Calculated properties

LiNbO3-type MgTiO3 (R3c) by rigid-ion Morse (force field) => bulk elastic modulus 195 GPa [observed: MgTiO3 (R-3): bulk modulus 161 GPa (single crystal, high-pressure single-crystal X-ray diffraction)]
B2 cobalt aluminide (Pm-3m) by PET-OMat-S (machine-learned potential) => bulk elastic modulus 176 GPa [observed: bulk modulus 162 GPa]
IrRh4Al5 (P4/mmm) by DFT-PBEsol => bulk elastic modulus 220 GPa
Mg2Sc3Ag (P4/mmm) by MACE-MPA-0 (machine-learned potential) => bulk elastic modulus 55 GPa
CaMg2Au3 (P4/mmm) by PET-OMat-S (machine-learned potential) => bulk elastic modulus 65 GPa
CaYZn4 (Immm) by DFT-PBEsol => bulk elastic modulus 62 GPa
TiV2Ta3Ge3 (Amm2) by MACE-MPA-0 (machine-learned potential) => bulk elastic modulus 191 GPa
Ti3Nb3GeSi2 (P-62m) by DFT-r2SCAN => bulk elastic modulus 174 GPa
Hf3Cr3AsP2 (P-62m) by MACE-MPA-0 (machine-learned potential) => bulk elastic modulus 174 GPa
La3Pt2Ge4 (C2/m) by PET-OMat-S (machine-learned potential) => bulk elastic modulus 81 GPa
W2MoGe3Si3 (I4mm) by DFT-r2SCAN => bulk elastic modulus 204 GPa
Ga2Al5N7 (Imm2) by MACE-MPA-0 (machine-learned potential) => bulk elastic modulus 186 GPa
Zn2In2O5 (R3m) by DFT-PBEsol => bulk elastic modulus 147 GPa
CoNi2Pt2Pd (I-4m2) by EAM (force field) => bulk elastic modulus 214 GPa
ZrHf2Se (Cmcm) by DFT-PBEsol => bulk elastic modulus 130 GPa
NbMo2C3 (P-62c) by DFT-HSE06 => bulk elastic modulus 356 GPa
Ca4SiGeO8 (Cmmm) by rigid-ion Morse (force field) => bulk elastic modulus 169 GPa
SrCaIn2Al2Te5Se3 (P1) by PET-MAD-S 1.6+D3(BJ) (machine-learned potential) => bulk elastic modulus 28 GPa
Mg8Pd2Ag4SnSi (C2/m) by PET-OMAD-S (machine-learned potential) => bulk elastic modulus 71 GPa
Rb4Cd2PbSn (Amm2) by MACE-MPA-0 (machine-learned potential) => bulk elastic modulus 10 GPa
MgZrCo2 (Fm-3m) by DFT-PBEsol => bulk elastic modulus 145 GPa
Pd2NiAu (P4/mmm) by MACE-MPA-0 (machine-learned potential) => bulk elastic modulus 156 GPa
Au2Cu8Ge (C2/m) by DFT-PBEsol => bulk elastic modulus 148 GPa
FrRbK2Br3Cl (Pm) by PET-MAD-S 1.6 (machine-learned potential) => bulk elastic modulus 13 GPa